Computed values

Ca3Cr2O6 (I4/mmm) by r²SCAN => maximum local spin moment 2.790 μ_B
HfO8Ti2Zr (Imm2) by LAK (remark: doubtful: it includes the strain energy of another functional's geometry) => E_f -3.62 eV per atom
AsGdZn (P21/m) by PBE+U => V/N 21.0 Å^3/atom
EuGe2-type calcium disilicide, -1.5% biaxial strain in the (11-20) plane by LDA (remark: doubtful) => total energy per atom referenced to zero strain 3.930 meV/atom
Ag3Cu11Ni2 (P3m1) by EAM (force field) => lowest optical phonon frequency at Γ (imaginary shown as negative) 14.61 1/cm
N3Sc2Y (P-3m1) by LAK (remark: doubtful: it includes the strain energy of another functional's geometry) => E_f -1.97 eV per atom
antifluorite Li2Se (Fm-3m), +0.5% biaxial strain in the (110) plane by r²SCAN => V/N 18.2 Å^3/atom [measured: unstrained Li2Se (Fm-3m): volume 18.05 Å³/atom (diffraction)]
I2OSr2 (Cmmm) by PBEsol (remark: without LO-TO splitting) => highest phonon wavenumber at q = 0 (without LO–TO splitting) 351 1/cm
Pb2ZrTiO6 (P4/mmm) by PBE => E_f -2.33 eV per atom
MoPtSi (F-43m) by PET-OMat-S (machine-learned potential) => single-crystal elastic constant C11 155.0 GPa, single-crystal elastic constant C12 179.8 GPa, single-crystal elastic constant C44 -12.04 GPa
MnSe3Sn (R3), spins ferromagnetic by PBE => calculated electronic band gap 0.00 eV
K2O6SbTa (P4/mmm), +3% uniaxial strain along [110] by PBEsol (remark: doubtful) => mh* (harmonic average over directions) 1.190 m₀
H2LiZn (P4/mmm) by MACE-MPA-0 (machine-learned potential) => V/N 9.5 Å^3/atom
NaBiS2 (R-3m) by HSE03 => calculated smallest direct gap 2.121 eV [measured: NaBiS2 (alloy, Fm-3m): band gap 1.4 eV (nanostructure, optical absorption)]
CdO4Sn2Zn (P4mm), at 2 GPa by PBE+D3(BJ) => V/N 14.7 Å^3/atom
AgBaBi (P63/mmc), at 0.5 GPa by optB88-vdW => V/N 33.8 Å^3/atom [measured: AgBaBi (P63/mmc) at ambient pressure: volume 32.17 Å³/atom (293 K, diffraction)]